{"formula": "rhombohedral CdSnO3", "case": "biaxial ε_∥ = +2%, (10-10) plane", "xc": "DFT (PBEsol)", "strain energy per atom [meV/atom]": 6.008, "mean biaxial stress (tension positive) [GPa]": 3.831}
{"formula": "6H-ZnS", "sg": "P63mc", "case": "-0.8% biaxial strain in the (0001) plane", "xc": "PET-OMat-S (machine-learned potential)", "strain energy per atom [meV/atom]": 1.228, "mean biaxial stress (tension positive) [GPa]": -1.224}
{"formula": "sodium tin chloride Na2SnCl6", "sg": "Fm-3m, cubic", "xc": "r2SCAN meta-GGA", "atomic volume [Å^3/atom]": 26}
{"formula": "lithium bismuth fluoride LiBiF4", "sg": "R-3m, rhombohedral", "xc": "r²SCAN+D3(BJ)", "atomic volume [Å^3/atom]": 14, "lab value": "LiBiF4 (I41/a): volume 13.25 Å³/atom (diffraction)"}
{"formula": "RuCo3GeSi3", "sg": "R3, rhombohedral", "xc": "DFT (PBE)", "enthalpy of formation [eV per atom]": -0.5}
{"formula": "Ga3AlN2P2", "sg": "Cm", "case": "+1.5% shear strain between [010] and [100]", "xc": "WC", "calculated band gap [eV]": 0.0}
{"formula": "fluorite-type SrCl2", "sg": "Fm-3m", "case": "-1% biaxial strain in the (001) plane", "xc": "DFT (PBE)", "lowest zone-center optical phonon frequency (negative if imaginary) [cm^-1]": 131.0, "orientationally averaged electronic relative permittivity ε_r,∞": 2.899, "isotropically averaged refractive index n(λ → ∞)": 1.703, "n_e − n_o": 0.003, "lab value": "unstrained SrCl2 (Fm-3m): electronic permittivity 2.86 (single crystal, 300 K, from classical oscillator fit to measured reflectivity, far-infrared reflectivity), refractive index 1.65 (at 589 nm)"}
{"formula": "SnSiO4", "sg": "Cmmm, orthorhombic", "case": "-1% uniaxial deformation along [001]", "xc": "DFT (PBE)", "static dielectric constant": 13}
{"formula": "bismuth fluoride BiF3", "sg": "P63/mmc, hexagonal", "xc": "HSE06@PBE", "calculated band gap [eV]": 6.6}
{"formula": "TiCu", "sg": "R-3m", "xc": "r2SCAN meta-GGA", "DOS at E_F [states/eV per atom]": 1.102, "avg. Fermi velocity v_F [10⁵ m/s]": 3.887}
{"formula": "Cd3SeTe2", "sg": "Imm2, orthorhombic", "case": "+2.25% (001) biaxial strain, out-of-plane dimension fixed", "xc": "DFT (PBEsol)", "direction-averaged hole mass m_h (harmonic mean) [m_e]": 0.110, "mean biaxial stress (tension positive) [GPa]": 1.938}
{"formula": "Ga2AlInAs3Sb", "sg": "Pmm2", "case": "-4.5% biaxial strain in the (010) plane", "xc": "MACE-MPA-0 (machine-learned potential)", "strain energy per atom [meV/atom]": 34.08, "mean biaxial stress (tension positive) [GPa]": -4.541}
{"formula": "Ni6SbSe2", "sg": "I4mm, tetragonal", "case": "cell parameters taken from Ni6SbTe2", "xc": "DFT (PBE)", "electronic DOS in a window of about ±0.2 eV centered on the Fermi energy [states/eV per atom]": 1.006}
{"formula": "V2SSe3", "sg": "P3m1, trigonal", "xc": "DFT (PBE)", "electronic DOS in a window of about ±0.2 eV centered on the Fermi energy [states/eV per atom]": 0.444, "DOS spin polarization near E_F [%]": -40.98, "maximum local spin moment [μ_B]": 1.127}
{"formula": "Hf3TaS6Se2", "case": "sheet", "xc": "DFT (PBEsol)", "WF [eV]": 5.3}
{"formula": "infinite-layer SrFeO2", "sg": "P4/mmm", "xc": "DFT (PBE)", "ρ_calc [g/cm^3]": 5.394, "mean nearest-neighbour (NN) spacing [Å]": 2.127, "lattice parameter a [Å]": 3.918, "lattice parameter c [Å]": 3.519, "average distance from the Sr site to its 8 nearest neighbors [Å]": 2.633, "lab value": "a = 3.991, c = 3.475 Å (diffraction)"}
{"formula": "FeSe", "sg": "P63/mmc", "case": "+0.75% uniaxial strain along [1-100]", "xc": "DFT-LDA", "calculated band gap [eV]": 0.0}
{"formula": "PtCuSn2", "sg": "P-3m1", "case": "+2% biaxial strain in the (0001) plane", "xc": "PET-OMat-S (machine-learned potential)", "strain energy per atom [meV/atom]": 7.119, "mean biaxial stress (tension positive) [GPa]": 2.837}
{"formula": "intermetallic Pt3Au5", "sg": "P4mm, tetragonal", "xc": "DFT (PBE)", "atomic volume [Å^3/atom]": 17}
{"formula": "CsCl-type CoFe", "xc": "r2SCAN meta-GGA", "remark": "doubtful: it includes the strain energy of another functional's geometry", "enthalpy of formation [eV per atom]": -0.2}
{"formula": "intermetallic Nb2FeCo3", "sg": "P63/mmc, hexagonal", "xc": "DFT (PBE)", "maximum local spin moment [μ_B]": 1.800}
{"formula": "aluminum yttrium indium oxide AlYIn2O6", "sg": "P3m1, trigonal", "case": "under an applied pressure of 9 GPa", "xc": "DFT-LDA", "calculated band gap [eV]": 1.9}
{"formula": "sodium silicide NaSi5", "sg": "P-421m, tetragonal", "xc": "r2SCAN meta-GGA", "ρ_calc [g/cm^3]": 2.500, "mean nearest-neighbour (NN) spacing [Å]": 2.415, "lattice parameter a [Å]": 5.365, "lattice parameter c [Å]": 7.543, "Si-site bond distance averaged over the first neighbor shell [Å]": 2.579}
{"formula": "19H-SiC", "sg": "P3m1", "case": "+1% biaxial strain in the (10-10) plane", "xc": "SevenNet-0 (machine-learned potential)", "strain energy per atom [meV/atom]": 2.743, "mean biaxial stress (tension positive) [GPa]": 4.143}